Simulation summary

Task: estimate the WC result for LaTiY₂O₆ (P3m1).
Answer: total magnetic moment per atom 0.10 μB per atom

Task: estimate the rev-vdW-DF2 result for GaInPSb (R3m) (-0.8% uniaxial strain along [0001]).
Answer: average volume per atom 28.0 Å³/atom

Q: What does GW (G0W0 from PBE) give for hexagonal LiO (P6₃/mmc) (+0.5% uniaxial strain along [11-20])?
A: The calculated E_g^dir is 5.319 eV.
In experiments on unstrained LiO (P63/mmc), the optical gap is 3.0 eV (powder, 295 K, UV/Vis diffuse reflectance).

Task: estimate the DFT-PBEsol result for Ti₂ReRu (Fm3̄m).
Answer: calculated band gap 0.00 eV